Experiment gives TiAg (P4/nmm) a = 4.11 Å (tP4). B11 TiAg [P4/nmm] was studied in DFT (PBEsol), where its lattice parameter a equals 2.865 Å, its lattice parameter c equals 8.078 Å, its volumetric mass density equals 7.800 g/cc and its average nearest-neighbour interatomic distance equals 2.813 Å. Ba1 Bi4 Ca4 S2 Sr3 [Amm2, orthorhombic] was studied in r2SCAN meta-GGA, where its lattice parameter a equals 7.424 Å, its b-axis lattice constant equals 7.425 Å, its lattice parameter c equals 17.64 Å, its volumetric mass density equals 4.988 g/cc and its average nearest-neighbour interatomic distance equals 2.984 Å. Cu1 Te2 Tl1 [I-42d, tetragonal] was studied in r2SCAN meta-GGA, where its lattice parameter a equals 6.305 Å, its lattice parameter c equals 12.65 Å, its volumetric mass density equals 6.907 g/cc, its average nearest-neighbour interatomic distance equals 2.660 Å, its shortest Te–neighbor distance in the first coordination shell equals 2.576 Å and its distance from tellurium to the furthest atom in its first coordination sphere equals 2.576 Å. As1 B3 N2 [R32, rhombohedral] was studied in r2SCAN+rVV10, where its lattice parameter a equals 4.415 Å, its lattice parameter c equals 28.29 Å, its volumetric mass density equals 2.824 g/cc and its average nearest-neighbour interatomic distance equals 1.547 Å. Within DFT (PBEsol), Fe1 Ni6 Sb1 [P4/mmm, tetragonal] is found to have a lattice parameter a of 3.608 Å, a lattice parameter c of 7.098 Å, a volumetric mass density of 9.520 g/cc and an average nearest-neighbour interatomic distance of 2.477 Å. C9H5N [P-1] was studied in r2SCAN+D3(BJ), where its lattice parameter a equals 3.761 Å, its b-axis lattice constant equals 8.776 Å, its lattice parameter c equals 10.17 Å, its volumetric mass density equals 1.300 g/cc, its average nearest-neighbour interatomic distance equals 1.147 Å and its shortest H–neighbor distance in the first coordination shell equals 1.081 Å. Cu1 Ru1 Zn2 [P4/mmm, tetragonal] was studied in r2SCAN meta-GGA, where its lattice parameter a equals 3.962 Å, its lattice parameter c equals 3.302 Å, its volumetric mass density equals 9.463 g/cc, its average nearest-neighbour interatomic distance equals 2.579 Å and its minimum nearest-neighbour distance for Ru equals 2.579 Å. Au1 Sr4 Zn3 [Pmm2, orthorhombic] (under biaxial strain of -3% in the (001) plane) was studied in r2SCAN meta-GGA, where its lattice parameter a equals 4.437 Å, its b-axis lattice constant equals 4.442 Å, its lattice parameter c equals 12.29 Å, its volumetric mass density equals 5.097 g/cc, its average nearest-neighbour interatomic distance equals 2.972 Å and its shortest Au–neighbor distance in the first coordination shell equals 2.676 Å. In the lab, unstrained CaF2 (Fm-3m) shows a density of 3.18 g/cm³ (natural). In the lab, unstrained CaF2 (cubic, Fm-3m) shows a = 5.46 Å. Within HSE06 hybrid DFT, fluorite CaF2 (+0.5% uniaxial strain parallel to [111]) is found to have a lattice parameter a of 5.471 Å, a volumetric mass density of 3.167 g/cc, an average nearest-neighbour interatomic distance of 2.366 Å, a shortest Ca–neighbor distance in the first coordination shell of 2.366 Å, a distance from calcium to the furthest atom in its first coordination sphere of 2.377 Å and a mean ε_trans of -0.162 %. Within r2SCAN meta-GGA, C1 Ca2 Ir1 Zn1 [P4/mmm, tetragonal] (P = 20 GPa) is found to have a lattice parameter a of 4.688 Å, a lattice parameter c of 3.757 Å, a volumetric mass density of 7.036 g/cc, an average nearest-neighbour interatomic distance of 2.290 Å, a shortest Ir–neighbor distance in the first coordination shell of 1.878 Å and a distance from iridium to the furthest atom in its first coordination sphere of 1.878 Å. Nb2 S4 Se2 W1 [P3m1, trigonal] was studied in r2SCAN+D3(BJ), where its lattice parameter a equals 3.321 Å, its lattice parameter c equals 19.14 Å, its volumetric mass density equals 5.957 g/cc, its average nearest-neighbour interatomic distance equals 2.489 Å, its shortest W–neighbor distance in the first coordination shell equals 2.534 Å and its distance from tungsten to the furthest atom in its first coordination sphere equals 2.534 Å. Within DFT (PBEsol), Ba4La4Sb3As [Amm2] is found to have a lattice parameter a of 6.856 Å, a b-axis lattice constant of 6.845 Å, a lattice parameter c of 18.09 Å, a volumetric mass density of 6.045 g/cc and an average nearest-neighbour interatomic distance of 3.339 Å. Within DFT (PBEsol), Al1 Cu1 S1 Te1 [I212121, orthorhombic] is found to have a lattice parameter a of 5.622 Å, a b-axis lattice constant of 5.647 Å, a lattice parameter c of 11.18 Å, a volumetric mass density of 4.683 g/cc and an average nearest-neighbour interatomic distance of 2.373 Å. Al1 Cu3 Pt1 [Imm2, orthorhombic] was studied in r2SCAN meta-GGA, where its lattice parameter a equals 2.764 Å, its b-axis lattice constant equals 3.408 Å, its lattice parameter c equals 13.52 Å, its volumetric mass density equals 10.76 g/cc, its average nearest-neighbour interatomic distance equals 2.525 Å and its shortest Al–neighbor distance in the first coordination shell equals 2.567 Å. S2 Se2 Sn1 Ti1 [C2/m, monoclinic] was studied in r2SCAN+rVV10, where its lattice parameter a equals 13.56 Å, its b-axis lattice constant equals 3.588 Å, its lattice parameter c equals 6.375 Å, its volumetric mass density equals 4.709 g/cc, its average nearest-neighbour interatomic distance equals 2.514 Å and its conventional unit cell angle β equals 117.9 °. Mn1 O3 Sr2 [C2/c, monoclinic] (under biaxial strain of +1% in the (001) plane) was studied in r2SCAN meta-GGA (remark: not the ground state), where its lattice parameter a equals 5.705 Å, its b-axis lattice constant equals 11.20 Å, its lattice parameter c equals 11.91 Å, its volumetric mass density equals 4.866 g/cc, its average nearest-neighbour interatomic distance equals 2.167 Å and its shortest Sr–neighbor distance in the first coordination shell equals 2.461 Å. Bi1 Fe2 O1 [I41/amd, tetragonal] was studied in DFT (PBEsol), where its lattice parameter a equals 4.703 Å, its lattice parameter c equals 11.54 Å, its volumetric mass density equals 8.762 g/cc and its average nearest-neighbour interatomic distance equals 2.145 Å. As2 La4 P1 Sb1 [Cmmm, orthorhombic] was studied in r2SCAN meta-GGA, where its lattice parameter a equals 8.858 Å, its b-axis lattice constant equals 12.51 Å, its lattice parameter c equals 4.415 Å, its volumetric mass density equals 5.826 g/cc, its average nearest-neighbour interatomic distance equals 3.086 Å and its shortest Sb–neighbor distance in the first coordination shell equals 3.208 Å. Experiment gives C1 S2 (phase not stated) at ambient pressure a density of 1.5539 g/cm³ (157.5 K). C1 S2 [Pbcn, orthorhombic] (P = 2 GPa) was studied in HSE06+D3, where its lattice parameter a equals 5.611 Å, its b-axis lattice constant equals 7.290 Å, its lattice parameter c equals 6.799 Å, its volumetric mass density equals 1.818 g/cc, its average nearest-neighbour interatomic distance equals 1.539 Å and its d_avg (S site to first-shell neighbours) equals 1.539 Å. When C26H16O2 (P21/c) is measured, a = 17.914, b = 7.661, c = 6.658 Å (single crystal, 296 K, single-crystal X-ray diffraction, on the paper's own axes). Within r2SCAN+D3(BJ), C26H16O2 [P21/c, monoclinic] (under biaxial strain of +3% in the (010) plane) is found to have a lattice parameter a of 18.17 Å, a b-axis lattice constant of 7.186 Å, a lattice parameter c of 6.747 Å, a volumetric mass density of 1.373 g/cc, an average nearest-neighbour interatomic distance of 1.164 Å and a shortest C–neighbor distance in the first coordination shell of 1.077 Å. In the lab, Mn3Ge (Pm-3m) shows a = 3.802 Å (powder, X-ray Rietveld refinement). Within r2SCAN meta-GGA, L12 Mn3Ge [Pm-3m] is found to have a lattice parameter a of 3.783 Å, a volumetric mass density of 7.281 g/cc and an average nearest-neighbour interatomic distance of 2.675 Å. Within HSE06 hybrid DFT, CdHfO3 [R-3] is found to have a lattice parameter a of 5.502 Å, a lattice parameter c of 15.03 Å, a volumetric mass density of 8.572 g/cc and an average nearest-neighbour interatomic distance of 2.078 Å. Experimentally, Ag2 Se3 Sn1 (cubic) has a density of 7.02 g/cm³ (synthesized at 6.5 GPa and 1000 C). Ag2 Se3 Sn1 [Cmc21, orthorhombic] was studied in DFT (PBEsol), where its lattice parameter a equals 12.65 Å, its b-axis lattice constant equals 7.336 Å, its lattice parameter c equals 6.973 Å, its volumetric mass density equals 5.863 g/cc and its average nearest-neighbour interatomic distance equals 2.563 Å. When Cd1 P2 (Pna21) is measured, a = 9.9, b = 5.408, c = 5.171 Å (diffraction, on the paper's own axes). When Cd1 P2 (α, Pna21) at ambient pressure is measured, the density is 4.19 g/cm³ (single crystal, directly measured density). Within HSE06 hybrid DFT, Cd1 P2 [Pna21, orthorhombic] (P = 4 GPa) is found to have a lattice parameter a of 9.804 Å, a b-axis lattice constant of 5.329 Å, a lattice parameter c of 5.084 Å, a volumetric mass density of 4.360 g/cc, an average nearest-neighbour interatomic distance of 2.262 Å and a shortest P–neighbor distance in the first coordination shell of 2.142 Å. C5 Mo1 Si3 W1 [R3m, rhombohedral] was studied in DFT (PBEsol), where its lattice parameter a equals 3.086 Å, its lattice parameter c equals 41.02 Å, its volumetric mass density equals 6.242 g/cc and its average nearest-neighbour interatomic distance equals 1.916 Å. Experimentally, C4H5ClN2O4 (P21/c) has a = 5.276, b = 8.627 Å (294 K, diffraction, on the paper's own axes). C4H5ClN2O4 [P21/c, monoclinic] (P = 6 GPa) was studied in HSE06+D3, where its lattice parameter a equals 4.857 Å, its b-axis lattice constant equals 8.198 Å, its lattice parameter c equals 14.24 Å, its volumetric mass density equals 2.230 g/cc, its average nearest-neighbour interatomic distance equals 1.193 Å and its shortest Cl–neighbor distance in the first coordination shell equals 1.421 Å. Within r2SCAN meta-GGA, C2 Hf1 Mo1 N2 Ti2 [C2, monoclinic] (Imm2 ordered phase) is found to have a lattice parameter a of 6.177 Å, a b-axis lattice constant of 8.805 Å, a lattice parameter c of 4.360 Å, a volumetric mass density of 8.339 g/cc and an average nearest-neighbour interatomic distance of 2.136 Å. As measured, Mg3V2O8 (Cmce) has a = 6.065, b = 11.442, c = 8.316 Å (orthorhombic, powder XRD, on the paper's own axes) and a density of 3.473 g/cm³ (orthorhombic, calculated from X-ray cell). Mg3V2O8 [Cmce] was studied in r2SCAN meta-GGA, where its lattice parameter a equals 6.022 Å, its b-axis lattice constant equals 11.44 Å, its lattice parameter c equals 8.286 Å, its volumetric mass density equals 3.525 g/cc and its average nearest-neighbour interatomic distance equals 1.791 Å. Mg1 Pb1 S1 Se1 [R3m, rhombohedral] was studied in DFT (PBEsol), where its lattice parameter a equals 3.984 Å, its lattice parameter c equals 19.99 Å, its volumetric mass density equals 6.210 g/cc, its average nearest-neighbour interatomic distance equals 2.760 Å, its shortest Pb–neighbor distance in the first coordination shell equals 2.976 Å and its distance from lead to the furthest atom in its first coordination sphere equals 2.997 Å. Within r2SCAN meta-GGA, IrSn4 [Ccce] (+2% uniaxial strain along [001]) is found to have a lattice parameter a of 6.320 Å, a b-axis lattice constant of 11.54 Å, a lattice parameter c of 6.430 Å, a volumetric mass density of 9.444 g/cc, an average nearest-neighbour interatomic distance of 2.757 Å and a shortest Ir–neighbor distance in the first coordination shell of 2.757 Å. Within r2SCAN meta-GGA, Cu6 Ge1 Sc2 [C2/m, monoclinic] (+1.5% uniaxial strain parallel to [100]) is found to have a lattice parameter a of 8.663 Å, a b-axis lattice constant of 5.239 Å, a lattice parameter c of 5.795 Å, a volumetric mass density of 6.955 g/cc, an average nearest-neighbour interatomic distance of 2.451 Å and a shortest Sc–neighbor distance in the first coordination shell of 2.762 Å. Within r2SCAN meta-GGA, Co1 Ga3 Ge2 Sc3 [P-62m, hexagonal] is found to have a lattice parameter a of 6.630 Å, a lattice parameter c of 3.937 Å, a volumetric mass density of 6.073 g/cc, an average nearest-neighbour interatomic distance of 2.571 Å, a shortest Sc–neighbor distance in the first coordination shell of 2.637 Å and a distance from scandium to the furthest atom in its first coordination sphere of 3.138 Å.